First-principles data

rutile VO2, external pressure of 10 GPa / DFT-HSE06 / volume 9.4 Å^3/atom; vs experiment: VO2 (P42/mnm) at ambient pressure: volume 9.77 Å³/atom (diffraction)